Relaxed structures from a DFT study of Pb on Ta's site in Ta3N5 (Cmcm)

They can include metastable forms and reference structures, such as a clean host or a free molecule. Learned potentials proposed many of the starting structures, and made any amorphous part.

A periodic cell (N50PbTa29, charge -3), relaxed in DD-RSH-CAM with forces of up to 0.20 eV/Å left:
80
Lattice="0 -10.2616 0 0 0 10.2984 -9.6807 -5.1308 0" pbc="T T T"
Ta -7.729 -11.643 0.629
Ta -3.858 -11.629 0.641
Ta -9.675 -6.497 0.589
Ta -5.806 -6.498 0.643
Ta -1.929 -6.512 0.634
N -9.677 -12.224 0.759
N -5.799 -12.235 0.78
N -7.747 -7.088 0.771
N -3.873 -7.101 0.775
N -1.931 -1.956 0.771
N 0 -9.767 1.141
N -7.733 -9.804 1.244
N -3.899 -9.779 1.239
N -1.952 -4.67 1.241
N -5.775 -4.648 1.237
N -5.819 -7.573 2.547
N -0.002 -2.541 2.497
N -7.728 -12.721 2.574
Ta -7.744 -8.293 2.573
Ta -0.012 -8.259 2.602
Ta -3.899 -8.247 2.573
N -1.952 -7.59 2.574
Ta -1.959 -3.16 2.575
Ta -5.807 -3.115 2.586
N -3.862 -2.426 2.557
N 0 -9.897 3.714
N -7.698 -9.793 3.934
N -1.972 -4.658 3.931
N -5.794 -4.637 3.947
N -3.878 -9.764 3.95
N -5.761 -12.219 4.344
N -9.678 -12.132 4.294
N -7.733 -7.141 4.342
N -3.915 -7.075 4.335
Ta -9.671 -6.524 4.357
N -1.936 -2.006 4.358
Ta -7.737 -11.668 4.563
Ta -3.845 -11.619 4.554
Ta -5.825 -6.489 4.561
Ta -1.94 -6.535 4.564
Ta -7.757 -8.91 5.741
Ta -1.911 -3.778 5.742
Ta -3.904 -8.84 5.772
Ta -5.761 -3.713 5.775
N -5.811 -8.223 5.934
N -3.852 -3.094 5.933
Pb -9.675 -14.182 5.976
N -7.572 -13.255 5.961
N -9.672 -8.622 5.995
N -2.101 -8.12 5.964
N -9.608 -6.087 6.236
N -7.612 -10.718 6.388
N -3.83 -10.713 6.381
N -5.839 -5.585 6.383
N -2.049 -5.587 6.384
Ta -7.688 -12.207 7.735
Ta -3.839 -12.249 7.741
Ta -9.661 -7.227 7.725
Ta -5.813 -7.126 7.746
Ta -1.946 -7.075 7.745
N -5.732 -12.957 7.798
N -7.718 -7.882 7.774
N -3.928 -7.818 7.811
N -1.937 -2.738 7.766
N -9.667 -12.627 7.944
N -9.674 -5.617 9.013
N -7.641 -10.717 9.122
N -3.861 -10.724 9.092
N -5.806 -5.597 9.093
N -2.011 -5.585 9.121
N -1.946 -8.294 9.546
N -7.714 -13.422 9.552
N -9.675 -8.333 9.624
N -5.813 -8.259 9.589
N -3.854 -3.121 9.585
Ta -9.679 -14.003 9.651
Ta -7.74 -8.881 9.699
Ta -3.886 -8.871 9.681
Ta -5.794 -3.746 9.682
Ta -1.944 -3.747 9.697

A periodic cell (N50PbTa29, net moment 1 μB), relaxed in DD-RSH-CAM with forces of up to 0.16 eV/Å left:
80
Lattice="0 -10.2616 0 0 0 10.2984 -9.6807 -5.1308 0" pbc="T T T"
Ta -7.724 -11.636 0.623
Ta -3.865 -11.626 0.618
Ta -9.675 -6.501 0.601
Ta -5.808 -6.495 0.618
Ta -1.948 -6.503 0.626
N -0.001 -7.1 0.747
N -5.799 -12.234 0.763
N -7.748 -7.1 0.766
N -3.882 -7.102 0.762
N -1.933 -1.97 0.768
N -7.742 -9.787 1.213
N -3.886 -9.778 1.219
N -0.003 -9.782 1.23
N -1.943 -4.652 1.216
N -5.804 -4.646 1.22
Ta -0.011 -8.222 2.543
N -7.737 -12.68 2.561
Ta -7.732 -8.274 2.555
Ta -3.887 -8.253 2.565
N -5.807 -7.575 2.554
N -1.948 -7.547 2.557
Ta -5.819 -3.122 2.571
Ta -1.968 -3.14 2.557
N -0.001 -2.478 2.55
N -3.878 -2.444 2.56
N 0.001 -9.897 3.716
N -7.737 -9.796 3.925
N -3.875 -9.783 3.929
N -5.801 -4.651 3.932
N -1.931 -4.665 3.926
N -5.798 -12.234 4.367
N -7.727 -7.146 4.352
N -3.886 -7.106 4.361
N -0.002 -7.135 4.352
N -1.953 -2.014 4.357
Ta -7.725 -11.643 4.528
Ta -3.862 -11.64 4.53
Ta -9.678 -6.64 4.465
Ta -5.812 -6.508 4.536
Ta -1.955 -6.513 4.528
Ta -7.729 -8.909 5.762
Ta -3.886 -8.899 5.752
Ta -5.789 -3.764 5.759
Ta -1.942 -3.774 5.757
N -7.65 -13.347 5.945
Pb 0 -8.894 5.921
N -9.675 -8.334 5.888
N -5.805 -8.264 5.918
N -2.026 -8.214 5.949
N -3.864 -3.135 5.919
N -9.675 -5.784 6.277
N -7.702 -10.736 6.369
N -3.846 -10.744 6.364
N -5.827 -5.611 6.364
N -1.988 -5.603 6.366
Ta -3.845 -12.261 7.725
N -7.745 -7.855 7.727
Ta -9.671 -7.148 7.718
Ta -5.811 -7.132 7.727
N -1.923 -2.713 7.727
N -5.772 -12.93 7.752
Ta -7.677 -12.233 7.761
N -3.9 -7.808 7.758
N 0.001 -7.711 7.848
Ta -1.979 -7.098 7.763
N -7.707 -10.722 9.089
N -3.858 -10.733 9.08
N -9.675 -5.591 9.055
N -5.808 -5.603 9.077
N -1.966 -5.59 9.089
N -7.724 -13.412 9.546
N -9.678 -8.265 9.55
N -5.817 -8.269 9.547
N -1.95 -8.279 9.55
N -3.859 -3.14 9.545
Ta -7.744 -8.869 9.678
Ta -3.885 -8.883 9.679
Ta -0.002 -8.859 9.666
Ta -5.799 -3.756 9.683
Ta -1.944 -3.74 9.682
